DFT results

Task: estimate the PET-MAD-S 1.6 (machine-learned potential) result for Ti3Mo5N8 in Pmm2 (+3% uniaxial strain along [001]).
Answer: mean atomic volume 10.1 Å³ per atom

Q: What does GGA-PBE give for Nb2Pd3S8 in Pbam (-0.75% biaxial strain in the (001) plane)?
A: The mean atomic volume is 21.2 Å³ per atom.

Experimentally, CdSe (P63mc) has a volume of 28.05 Å³/atom (diffraction).
Q: What does MACE-MPA-0 (machine-learned potential) give for wurtzite CdSe in P63mc?
A: The mean atomic volume is 30.3 Å³ per atom.

Q: What does LDA give for CoNiO2 in P2/m (+1.2% biaxial strain in the (001) plane)?
A: The mean atomic volume is 8.6 Å³ per atom.